Calculations on D022 VNi3 (I4/mmm) (uniaxially strained by +0.8% along [001]) with DFT-PBEsol (remark: without LO-TO splitting) yield a top optical phonon of 281 cm⁻¹. Calculations on hexagonal BaGa5 (P6/mmm) with PET-OMat-S (machine-learned potential) (remark: without LO-TO splitting) yield a top optical phonon of 139 cm⁻¹. Calculations on tetragonal Hf2MoRu (P4/mmm) with vdW-DF2 (remark: without LO-TO splitting) yield a top optical phonon of 196 cm⁻¹. Calculations on NbPt2 (I4/mmm) with HISS+SOC (remark: without LO-TO splitting) yield a top optical phonon of 181 cm⁻¹. With hybrid DFT (HSE06), we obtain for trigonal SrZrPt2Zn2 (P-3m1) (remark: without LO-TO splitting) a top optical phonon of 205 cm⁻¹. With DFT (r2SCAN), we obtain for Sc4PdNi2Cu (R-3m) (+1% biaxial strain in the (10-10) plane) (remark: without LO-TO splitting) a top optical phonon of 259 cm⁻¹. Calculations on Zn4S2SeTe (Cm) with DFT (LDA) (remark: without LO-TO splitting) yield a top optical phonon of 308 cm⁻¹. Calculations on P2S3 (Pmn21) with rVV10 (remark: without LO-TO splitting) yield a top optical phonon of 480 cm⁻¹. With hybrid DFT (HSE06), we obtain for Ti2ZnGa (I4/mmm) (remark: without LO-TO splitting) a top optical phonon of 273 cm⁻¹. Calculations on CoPt2Al4 (R-3m) (+2.4% biaxial strain in the (0001) plane, other dimensions held) with DFT (r2SCAN) (remark: without LO-TO splitting) yield a top optical phonon of 332 cm⁻¹. Calculations on Mg6IrRh2 (P-3m1) with DFT-PBEsol (remark: without LO-TO splitting) yield a top optical phonon of 339 cm⁻¹. Calculations on Rh4Ni (I4/m) (at 2.5 GPa) with DFT (r2SCAN) (remark: without LO-TO splitting) yield a top optical phonon of 237 cm⁻¹. With DFT-PBEsol, we obtain for tetragonal Sc4HfCu (P4/mmm) (remark: without LO-TO splitting) a top optical phonon of 204 cm⁻¹. Calculations on tetragonal ordered GaP0.2As0.8 (I-4) with DFT-PBEsol (remark: without LO-TO splitting) yield a top optical phonon of 349 cm⁻¹. Calculations on monoclinic Mg3NCl2I (Pm) with MACE-MPA-0 (machine-learned potential) (remark: without LO-TO splitting) yield a top optical phonon of 588 cm⁻¹. Calculations on monoclinic Fe2As2O7 (C2/m) with CHGNet 0.3.0 (machine-learned potential) (remark: doubtful: it relaxed to a cell whose proportions differ from the given one's by over 8%; without LO-TO splitting) yield a top optical phonon of 792 cm⁻¹. With DFT-PBEsol, we obtain for trigonal In3AlAs2P2 (P3m1) (remark: without LO-TO splitting) a top optical phonon of 356 cm⁻¹. With DFT (r2SCAN), we obtain for rhombohedral La3Au3SbAs2H3 (R3) (remark: without LO-TO splitting) a top optical phonon of 1309 cm⁻¹. Calculations on orthorhombic SrMg2Ti2O7 (Imm2) (uniaxially strained by -3% along [100]) with DFT (r2SCAN) (remark: without LO-TO splitting) yield a top optical phonon of 772 cm⁻¹. Experiment gives unstrained Cs3Bi2Br9 (trigonal (I), P-3m1) a highest zone-centre phonon of 192 cm⁻¹ (powder, 300 K, Raman). Calculations on Cs3Bi2Br9 (P-3m1) (+3% biaxial strain in the (0001) plane) with DFT-PBEsol (remark: without LO-TO splitting) yield a top optical phonon of 185 cm⁻¹. With DFT (r2SCAN), we obtain for CdAl4Sb4Te (R3m) (remark: without LO-TO splitting) a top optical phonon of 331 cm⁻¹. Calculations on Rb2AgNbO4 (I-42m) (on the lattice of Rb2KNbO4) with hybrid DFT (HSE06) (remark: without LO-TO splitting) yield a top optical phonon of 805 cm⁻¹. Calculations on orthorhombic LaInSe2 (Amm2) with DFT-PBEsol (remark: without LO-TO splitting) yield a top optical phonon of 194 cm⁻¹. Calculations on tetragonal LaAgMgIn4 (P4/mmm) with DFT-PBEsol (remark: without LO-TO splitting) yield a top optical phonon of 201 cm⁻¹.